| Formula | Symmetry | experiment | Theory | Result |
|---|---|---|---|---|
| Co₂CsSbBr₈ | R3̄ | - | r2SCAN+U+rVV10 shifted to the HSE06 gap | long-wavelength refractive index 2.07; ε∞ 4.27; n(589 nm) 2.18; zero-frequency electronic birefringence Δn(0) 0.019; 589 nm birefringence 0.027; Abbe number (νd) 12 |
| BiSb₃Te₆ | Cm | - | r2SCAN+rVV10 shifted to the HSE06 gap | long-wavelength refractive index 5.82; ε∞ 33.9; n(589 nm) 6.21; zero-frequency electronic birefringence Δn(0) 0.470; 589 nm birefringence 2.164; photon energy hν at the 1 per micron onset of direct absorption 0.71 eV |
| HT-clinoenstatite MgSiO₃ | - | MgSiO3 (Pbca): electronic permittivity 2.66 (along c, 60 K, polarised infrared reflectance); MgSiO3 (clinoenstatite): refractive index 1.66 (at 589 nm, single value); MgSiO3 (enstatite, Pbca): size of the birefringence 0.01 (at 589 nm) | r2SCAN shifted to the HSE06 gap | long-wavelength refractive index 1.61; ε∞ 2.59; n(589 nm) 1.62; zero-frequency electronic birefringence Δn(0) 0.016; 589 nm birefringence 0.016; Abbe number (νd) 80 |
| Ni₂LiAtO₆ | R3 | - | r2SCAN+U shifted to the HSE06 gap | long-wavelength refractive index 2.32; ε∞ 5.38; n(589 nm) 2.72; zero-frequency electronic birefringence Δn(0) 0.063; 589 nm birefringence 0.078; photon energy hν at the 1 per micron onset of direct absorption 1.91 eV |
| NiP₂S₆ | C2 | - | r2SCAN+rVV10 shifted to the HSE06 gap | long-wavelength refractive index 3.60; ε∞ 12.9; n(589 nm) 2.36; zero-frequency electronic birefringence Δn(0) 0.832; 589 nm birefringence 0.159; photon energy hν at the 1 per micron onset of direct absorption 1.13 eV |
| CaSc2Te4 | Imma | - | r2SCAN shifted to the HSE06 gap with spin–orbit coupling | long-wavelength refractive index 3.00; ε∞ 8.99; n(589 nm) 3.75; zero-frequency electronic birefringence Δn(0) 0.059; 589 nm birefringence 0.331; photon energy hν at the 1 per micron onset of direct absorption 1.49 eV |
| alpha-PbO2-type GeO2 | Pbcn | GeO2 (P42/mnm): electronic permittivity 4.4 (along c); GeO2 (amorphous): refractive index 1.61 (at 587.1 nm); GeO2 (hexagonal, P3121): size of the birefringence 0.04 | r2SCAN shifted to the HSE06 gap | long-wavelength refractive index 1.94; ε∞ 3.76; n(589 nm) 1.97; zero-frequency electronic birefringence Δn(0) 0.040; 589 nm birefringence 0.038; Abbe number (νd) 48 |
| V₄MgO₈ | C2 | - | r2SCAN+U shifted to the HSE06 gap | long-wavelength refractive index 2.30; ε∞ 5.31; n(589 nm) 3.02; zero-frequency electronic birefringence Δn(0) 0.233; 589 nm birefringence 0.715; photon energy hν at the 1 per micron onset of direct absorption 2.09 eV |
| BaB₅O₇F₃ | Cmc2₁ | - | r2SCAN shifted to the HSE06 gap | long-wavelength refractive index 1.52; ε∞ 2.30; n(589 nm) 1.53; zero-frequency electronic birefringence Δn(0) 0.062; 589 nm birefringence 0.064; Abbe number (νd) 96 |
| CrZn₃N₄ | Pmn2₁ | - | r2SCAN shifted to the HSE06 gap | long-wavelength refractive index 2.89; ε∞ 8.33; n(589 nm) 3.30; zero-frequency electronic birefringence Δn(0) 0.085; 589 nm birefringence 0.141; photon energy hν at the 1 per micron onset of direct absorption 2.61 eV |
| La4Al2O9 | P21/c | - | r2SCAN shifted to the HSE06 gap | long-wavelength refractive index 1.85; ε∞ 3.44; n(589 nm) 1.88; zero-frequency electronic birefringence Δn(0) 0.014; 589 nm birefringence 0.014; Abbe number (νd) 44 |
| Ag2Al2Te3Se | C2 | - | r2SCAN+rVV10 shifted to the HSE06 gap | long-wavelength refractive index 2.66; ε∞ 7.09; n(589 nm) 2.97; zero-frequency electronic birefringence Δn(0) 0.042; 589 nm birefringence 0.052; photon energy hν at the 1 per micron onset of direct absorption 2.27 eV |
| NiSrBaF₆ | P3̄1c | - | r2SCAN+U shifted to the HSE06 gap | long-wavelength refractive index 1.46; ε∞ 2.13; n(589 nm) 1.47; zero-frequency electronic birefringence Δn(0) 0.012; 589 nm birefringence 0.013; Abbe number (νd) 82 |
| Rb3Na2PbF9 | P-3m1 | - | r2SCAN shifted to the HSE06 gap | long-wavelength refractive index 1.46; ε∞ 2.14; n(589 nm) 1.48; zero-frequency electronic birefringence Δn(0) 0.017; 589 nm birefringence 0.020; Abbe number (νd) 43 |
| Na₆Si₂Se₇ | C2/c | - | r2SCAN+rVV10 shifted to the HSE06 gap | long-wavelength refractive index 2.13; ε∞ 4.52; n(589 nm) 2.23; zero-frequency electronic birefringence Δn(0) 0.014; 589 nm birefringence 0.016; Abbe number (νd) 15 |
| FeCd₂Na₃O₆ | C2/m | - | r2SCAN+U shifted to the HSE06 gap | long-wavelength refractive index 2.36; ε∞ 5.56; n(589 nm) 2.94; zero-frequency electronic birefringence Δn(0) 0.258; 589 nm birefringence 0.692; photon energy hν at the 1 per micron onset of direct absorption 2.00 eV |